Computed values

PBE0@PBE predicts that ordered Cd₀.₇₅Zn₀.₂₅Se [#156] has a calculated lowest direct band-gap energy E_dir of 2.269 eV.

MACE-MPA-0 (machine-learned potential) gives Ta₂Li₁₆As₈O [#148] a volume of 18 Å3/atom.

PBE predicts that gallium antimonide (GaSb) (constrained to the InSb lattice) has a compression modulus of 15 GPa. Measurements on unstrained GaSb (zincblende, F-43m) find a bulk modulus of 56 GPa.

LAK gives NaFeSn2O6 [C2/c] (+0.8% biaxial strain in the (001) plane) (remark: not the ground state) a maximum local spin moment of 4.161 Bohr magnetons.

LDA predicts that copper antimony ditelluride (CuSbTe₂) [#160] (external pressure of 4 GPa) has a density of states within about 0.2 eV of the Fermi energy of 0.552 states/eV per atom and an average vF of 6.652 10⁵ m/s.

r²SCAN gives ordered Hf₀.₅Zr₀.₂₅Ti₀.₂₅O₂ [#21] (uniaxially strained by -0.8% along [001]) a volume of 13 Å3/atom.

HSE03 predicts that w-BN [P63mc] has a calculated lowest direct band-gap energy E_dir of 9.679 eV. When BN (hexagonal (h-BN), P63/mmc) is measured, the smallest direct gap is 6.4 eV (film, 300 K, photocurrent spectroscopy).

PET-OMAD-S+D3(BJ) (machine-learned potential) predicts that ordered Ge₀.₅Si₂.₅N₄ [#82] has a volume of 10 Å3/atom.

HSE06@PBE predicts that tetragonal WO3 [P4/ncc] has a calculated Eg of 2.7 eV. In the lab, WO3 (P21/c) shows a band gap of 2.7 eV (n-type).

PBE gives Sc₂GeSiO₇ [#8] (ε_biax = +1.6% in the (001) plane) (remark: doubtful: it includes the strain energy of another functional's geometry) a strain energy per atom of -2.881 meV per atom.

WC predicts that CrTa₂C₂ [#166] has a net spin moment of 0.3 μ_B/atom.

PBEsol predicts that AlGa₃InNAs₄ [#8] has a volume of 21 Å3/atom.